## HfZr2TiO8 [Pmm2]
GW (G₀W₀@PBEsol) results
calculated electronic band gap: 3.95 eV

## ordered Ga0.5Al1.5O3 [R-3], R-3 atomic arrangement with 50% mixed pairs
r2SCAN results
calculated electronic band gap: 5.70 eV
lab value: Ga0.5Al1.5O3 (alloy, R-3c): band gap 7.88 eV (film, XPS energy-loss onset)

## TiNbCrN3 [P-3m1], P-3m1 atomic arrangement with 33% mixed pairs
LDA results
calculated electronic band gap: 0.00 eV

## MgZnW2O8 [P2], at 4 GPa
B3LYP results
calculated electronic band gap: 4.71 eV

## InAlO3 [R-3]
LDA (VWN) results
calculated electronic band gap: 2.59 eV

## CrNiSe2 [P-3m1], P = 7.5 GPa
HSE06 results
calculated electronic band gap: 0.00 eV

## zinc blende Si0.5Ge0.5 [F-43m]
GW (G₀W₀@PBE) results
calculated electronic band gap: 1.05 eV
lab value: Si0.5Ge0.5 (alloy, amorphous): optical gap 1.45 eV (film, hydrogenated a-Si,Ge:H, about 50 at.% Ge, glow discharge, Tauc plot)

## HfNb2V3N6 [P3m1], +2% [11-20] uniaxial strain
PBEsol results
calculated electronic band gap: 0.00 eV